At the DFT-r2SCAN level, tetragonal AlPt7Ca2As3 (space group I-4m2, #119) shows a volume per atom of 17.9 Å^3/atom.

At the DFT-r2SCAN level, tetragonal ZnIr2Sc3 (space group P4/mmm, #123) shows a volume per atom of 17.2 Å^3/atom.

At the DFT-r2SCAN level, orthorhombic AgPd5Y2 (space group Pbam, #55) shows a volume per atom of 17.5 Å^3/atom.

According to r2SCAN+U, Ra2NiF6 (space group I4/mmm) has a volume per atom of 15.8 Å^3/atom.

According to r2SCAN+rVV10, tetragonal ZnPdBaSb2 (space group P4/nmm, #129) has a volume per atom of 24.9 Å^3/atom.

According to DFT-r2SCAN, monoclinic Zn3Cr2Mo4C3 (space group C2/c, #15) has a volume per atom of 12.6 Å^3/atom.

At the DFT-r2SCAN level, monoclinic RuLaSr2O6 (space group P2_1/c, #14) shows a volume per atom of 14.7 Å^3/atom.

At the r2SCAN+U level, NiPO4 (space group Pna21) shows a volume per atom of 14.1 Å^3/atom.

At the DFT-r2SCAN level, rhombohedral CmSb5O12 (space group R-3m, #166) shows a volume per atom of 13.9 Å^3/atom.

At the DFT-r2SCAN level, tetragonal ordered Ba0.5Ca0.5Ga (space group P4/mmm, #123) shows a volume per atom of 28.9 Å^3/atom.

At the DFT-r2SCAN level, monoclinic Sn2Ru2YLa (space group Cm, #8) shows a volume per atom of 23.3 Å^3/atom.

At the DFT-r2SCAN level, HfPd (space group Pm-3m) shows a volume per atom of 18.1 Å^3/atom.

According to r2SCAN+rVV10, RbTl2LaI6 (space group R3) has a volume per atom of 48.4 Å^3/atom.

At the DFT-r2SCAN level, tetragonal Al2Ni9Sc (space group P4/mmm, #123) shows a volume per atom of 11.4 Å^3/atom.

According to DFT-r2SCAN, monoclinic InIrTi (space group C2/m, #12) has a volume per atom of 18.8 Å^3/atom.

At the DFT-r2SCAN level, tetragonal Cu4IrZr5 (space group P4/mmm, #123) shows a volume per atom of 17.4 Å^3/atom.

According to DFT-r2SCAN, rhombohedral Au3Ba (space group R-3m, #166) has a volume per atom of 26.3 Å^3/atom.

At the DFT-r2SCAN level, KNa2NpO4 (space group Fmmm) shows a volume per atom of 14.3 Å^3/atom.

According to r2SCAN+rVV10, monoclinic Au2CeCs2Se4 (space group C2/m, #12) has a volume per atom of 29.7 Å^3/atom.

According to DFT-r2SCAN, rhombohedral AmLaN2 (space group R-3m, #166) has a volume per atom of 16.9 Å^3/atom.

At the r2SCAN+rVV10 level, monoclinic C13H18N2O (space group P2_1, #4) shows a volume per atom of 8.1 Å^3/atom.

At the DFT-r2SCAN level, monoclinic ZnNi2P2 (space group C2/m, #12) shows a volume per atom of 13.0 Å^3/atom.

At the DFT-r2SCAN level, La4IrCu3 (space group Pmm2) shows a volume per atom of 24.8 Å^3/atom.

At the DFT-r2SCAN level, orthorhombic AlNi3Y3 (space group Cmcm, #63) shows a volume per atom of 19.1 Å^3/atom.

According to DFT-r2SCAN, Y4Ni4Bi3Sb5 (space group P-4m2) has a volume per atom of 23.0 Å^3/atom.

At the r2SCAN+rVV10 level, monoclinic C16H18 (space group C2/c, #15) shows a volume per atom of 7.9 Å^3/atom. In experiments on it, the volume is 8.36 Å³/atom (123 K, diffraction).

At the DFT-r2SCAN level, tetragonal Ru2TaCa (space group P4/mmm, #123) shows a volume per atom of 17.5 Å^3/atom.

According to r2SCAN+rVV10, Cu(O2)F (space group C2221) has a volume per atom of 10.2 Å^3/atom.

According to r2SCAN+rVV10, trigonal SnInTmBr6 (space group P312, #149) has a volume per atom of 35.7 Å^3/atom.

At the DFT-r2SCAN level, monoclinic Cr3Se2S2 (space group C2/m, #12) shows a volume per atom of 18.9 Å^3/atom.

At the r2SCAN+rVV10 level, triclinic PuCu2Cl8 (space group P-1, #2) shows a volume per atom of 24.6 Å^3/atom.

At the DFT-r2SCAN level, rhombohedral CoNi3Se6 (space group R3, #146) shows a volume per atom of 17.2 Å^3/atom.